Simulation summary

Calculations on IrGdH₆ [F4̄3m, no. 216] with r2SCAN yield a largest atomic moment of 6.93 μB, a magnetisation of 0.99 T and a lead of parallel spins over the best other order of 1 meV per magnetic atom.
With r2SCAN, we obtain for CaGd2Al2O7 [I4/mmm] a largest atomic moment of 6.86 μB, a magnetisation of 0.00 T and a lead of parallel spins over the best other order of -3 meV per magnetic atom.
With PBEsol, we obtain for TcTaSr₂O₆ [Fm3̄m, no. 225] a largest atomic moment of 1.11 μB, a magnetisation of 0.19 T, a size of the spin polarisation at Fermi level of 97 % and a lead of parallel spins over the best other order of 41 meV per magnetic atom.
With r2SCAN, we obtain for Ba6Sn2Bi [P-62m] a largest atomic moment of 0.07 μB, a magnetisation of 0.03 T, a size of the spin polarisation at Fermi level of 88 % and a lead of parallel spins over the best other order of 7 meV per magnetic atom.
With r2SCAN, we obtain for BePtIr₂ [P4mm, no. 99] (remark: the magnetic order is undecided) a largest atomic moment of 0.39 μB, a magnetisation of 0.00 T, a size of the spin polarisation at Fermi level of 0.0 % and a lead of parallel spins over the best other order of -1 meV per magnetic atom.
With r2SCAN, we obtain for ScMgGe [Pnma] a largest atomic moment of 0.21 μB, a magnetisation of 0.09 T, a size of the spin polarisation at Fermi level of 11 % and a lead of parallel spins over the best other order of 6 meV per magnetic atom.
With r2SCAN, we obtain for Al₄Sr₄Si₄H₃ [P3m1, no. 156] a largest atomic moment of 0.06 μB, a magnetisation of 0.04 T and a size of the spin polarisation at Fermi level of 18 %.
With r2SCAN, we obtain for MoTlO₃ [Pm3̄m, no. 221] a largest atomic moment of 0.09 μB, a magnetisation of 0.03 T and a size of the spin polarisation at Fermi level of 5 %.
Calculations on HfV2 [I41/amd] with r2SCAN yield a largest atomic moment of 1.07 μB, a magnetisation of 0.00 T, a size of the spin polarisation at Fermi level of 0.0 % and a lead of parallel spins over the best other order of -21 meV per magnetic atom.
Calculations on β-NiZn [Pm-3m] with r2SCAN (remark: the magnetic order is undecided) yield a largest atomic moment of 0.21 μB, a magnetisation of 0.10 T, a size of the spin polarisation at Fermi level of 11 % and a lead of parallel spins over the best other order of 4 meV per magnetic atom.
In the lab, SnCoRh2 (I4/mmm) shows a saturation moment per atom of 0.61 μB. Calculations on SnCoRh₂ [I4/mmm, no. 139] with r2SCAN yield a largest atomic moment of 2.13 μB, a magnetisation of 0.55 T and a size of the spin polarisation at Fermi level of 21 %.
Calculations on Al₃CaSr₂ [R3̄m, no. 166] with r2SCAN yield a largest atomic moment of 0.12 μB, a magnetisation of 0.07 T, a size of the spin polarisation at Fermi level of 9 % and a lead of parallel spins over the best other order of 5 meV per magnetic atom.
With r²SCAN+rVV10, we obtain for Ti2VAu [P42/mmc] a largest atomic moment of 1.59 μB, a magnetisation of 0.00 T, a size of the spin polarisation at Fermi level of 0.0 % and a lead of parallel spins over the best other order of -131 meV per magnetic atom.
As measured, ZrFe2 (Fd-3m) has an ordered moment of 1.56 μB (MgCu2 type, for Fe) and a saturation moment per atom of 1.03 μB (MgCu2 type). Calculations on C15 ZrFe2 [Fd-3m] with r2SCAN yield a largest atomic moment of 2.51 μB, a magnetisation of 0.93 T, a size of the spin polarisation at Fermi level of 11 % and a lead of parallel spins over the best other order of 101 meV per magnetic atom.